Calculated properties

* HgZn$_{3}$Se$_{2}$Te$_{2}$ [P3m1]: PBEsol+D3(BJ) volume 26.6 Å³/atom
* Ba$_{2}$BiTaO$_{6}$ [Pmm2], under biaxial strain of +1.5% in the (001) plane: HSE06@PBE calculated band gap 3.05 eV; vs lab value: Ba2BiTaO6 (R-3): band gap = 3.2 eV (film, 40 nm, optical absorption)
* MgGeP$_{2}$ (magnesium germanium phosphide) [Pna2$_{1}$]: HSE06@PBE calculated band gap 2.10 eV; vs lab value: MgGeP2 (sphalerite, F-43m): band gap = 2.0 eV
* GaPO4 [I-4]: HSE06@PBE calculated band gap 6.75 eV; vs lab value: GaPO4 (P3121): band gap = 7.1 eV
* Cu [Fm-3m], +1% uniaxial strain along [111]: PET-OMat-S (machine-learned potential) energy relative to the unstrained cell 0.711 meV/atom, uniaxial stress, positive in tension 1.920 GPa
* La3Ti2N3O4 [I-4m2]: SevenNet-l3i5 (machine-learned potential) formation energy -2.53 eV/atom
* wurtzite magnesium telluride [P6$_{3}$mc], under biaxial strain of +4.5% in the (10$\bar{1}$0) plane, other dimensions fixed: hybrid DFT (HSE06) calculated smallest direct gap 2.744 eV; vs lab value: unstrained MgTe (β, wurtzite, P63mc): band gap = 3.49 eV (direct)
* Li$_{2}$TaNbO$_{6}$ [Amm2]: SevenNet-0 (machine-learned potential) volume 14.7 Å³/atom